DFT results

- Pb6CdSe7 in I4/mmm, +1% biaxial strain in the (110) plane: MACE-MPA-0 (machine-learned potential) volume 29.9 Å³/atom
- Sc2Ag4Cu2B in I4/mmm: DFT (PBEsol) volume 15.6 Å³/atom
- SrMg4S5 in C2/m: r2SCAN meta-GGA volume 19.6 Å³/atom
- Ba2MgPd in R3m: SG4 volume 39.1 Å³/atom
- TiWRu2 in Cmcm: DFT (PBEsol) volume 14.4 Å³/atom
- Ge3Sn in P-3m1: DFT (PBEsol) volume 25.7 Å³/atom
- Cr3Si-type Nb3Sb, +2.4% biaxial strain in the (110) plane: PET-MAD-S 1.6 (machine-learned potential) volume 19.1 Å³/atom [experiment: unstrained Nb3Sb (Pm-3n): volume = 18.24 Å³/atom (diffraction)]
- FeGa3 (iron trigallide) in P42/mnm: MACE-MPA-0 (machine-learned potential) volume 15.8 Å³/atom [experiment: volume = 16.12 Å³/atom (diffraction)]
- PdFeOTe in P4/nmm, at 4.5 GPa: DFT (PBEsol) volume 14.9 Å³/atom
- In3GaAs2Sb2 in C2/m: r2SCAN meta-GGA volume 24.5 Å³/atom
- zinc-blende aluminium nitride, -1% uniaxial strain along [110]: TM volume 10.4 Å³/atom [experiment: unstrained AlN (P63mc): volume = 10.43 Å³/atom (diffraction)]
- Ca3BeN2O in P4/mmm: BLYP volume 14.9 Å³/atom